Calculated properties

At the r²SCAN level, Ru4Ti4C3N (I4mm) (remark: without LO-TO splitting) shows a highest-frequency Γ mode without LO–TO splitting of 689 cm⁻¹.
At the QSGW level, Rb2AuH5 (I4mm) (+3.6% biaxial strain in the (001) plane) shows a calculated minimum direct band gap of 4.451 eV.
At the BEEF-vdW level, PtVTe4 (P-3m1) shows a formation energy from the elements of -0.30 eV/atom.
According to PBEsol, Pb2AcNaS4 (I4/mmm) has a C33 of 105.2 GPa, a C44 of 15.48 GPa, a ν_VRH of 0.283, a polycrystalline longitudinal elastic wave velocity vl of 3.790 km/s, a vt (polycrystal) of 2.085 km/s and a Debye temperature from elastic constants of 233.7 K.
According to HSE03, Ga2BP3 (P3m1) (with the lattice vectors of Ga2BAs3) has a calculated band gap of 1.17 eV.
At the SG4 level, Ga2CuZr (P4/mmm) (external pressure of 1.5 GPa) shows a V/N of 15.5 Å³/atom.
According to PBEsol, SnPbO3 (R3) has a direction-averaged optical dielectric constant of 5.387 and a mean long-wavelength refractive index of 2.321.
According to HSE06, Cd2Nb (P6/mmm) has a Debye temperature from elastic constants of 312.7 K.
According to rSCAN, TaRbOI2Br2 (C2) (remark: doubtful) has an average electron effective mass of 1.23 m_e.
According to MS-PBEl, ScSe (P6_3/mmc) has a V/N of 20.8 Å³/atom. When ScSe (Fm-3m) is measured, the volume is 20.09 Å³/atom (diffraction).
According to PBEsol, BiLiCa (I4/mmm) (with the lattice vectors of CaMgBi) (remark: without LO-TO splitting) has a highest-frequency Γ mode without LO–TO splitting of 285 cm⁻¹.
At the HSE06 level, Cu2InAlO4 (C2/m) shows a calculated band gap of 2.36 eV.
At the EV93 level, Mg2Cd4S3Se3 (P2/m) shows an average electron effective mass of 0.22 m_e.
At the SevenNet-0 (machine-learned potential) level, ZnPtRhNb (I-4m2) shows a V/N of 15.4 Å³/atom.
At the r2SCAN-L level, Be2Si2PBi3 (C2) shows a calculated minimum direct band gap of 0.605 eV.
At the LDA (VWN) level, Sr2PtPd3 (R-3m) (+1.6% biaxial strain in the (10-10) plane) shows a calculated band gap of 0.00 eV.
According to PBEsol, Zr2CuHg (P4/mmm) has a C13 of 111.6 GPa, a C33 of 171.4 GPa, a C44 of 62.18 GPa, a ν_VRH of 0.367, a polycrystalline longitudinal elastic wave velocity vl of 4.072 km/s and a vt (polycrystal) of 1.866 km/s.
According to SCAN, InGaBi2O8 (P-1) (remark: doubtful: the gap is so narrow that the bands may be crossed or inverted) has a calculated minimum direct band gap of 0.103 eV.
At the r2SCAN+D3(BJ) level, InGa7Se6S2 (P3m1) (at 1 GPa) shows a ΔV/V0 of -3.167 %.
According to HSE06, ordered CuAl0.5In0.5W2O8 (C2) has a density ρ of 7.718 g/cc, a mean nearest-neighbor separation of 1.862 Å, a cell parameter a of 9.496 Å, a lattice parameter b of 11.63 Å, a length of lattice vector c of 4.911 Å and a ∠(a, c) of the conventional cell of 90.83 degrees.
According to WC, AgGeSb (P6_3mc) (with the lattice vectors of NaGeSb) has a calculated band gap of 0.00 eV.
At the HSE06 level, GaPtTiSc (P4mm) shows a C13 of 109.8 GPa, a C33 of 206.9 GPa, a C44 of 82.74 GPa, a ν_VRH of 0.302, a polycrystalline longitudinal elastic wave velocity vl of 4.803 km/s and a vt (polycrystal) of 2.558 km/s.
At the AM05 level, PtV3GeSi3 (P4mm) (remark: doubtful: it includes the strain energy of another functional's geometry) shows a formation energy from the elements of -0.29 eV/atom.
At the SOGGA level, ordered NbRhSb0.25As0.75 (P-43m) shows a formation energy from the elements of -0.35 eV/atom.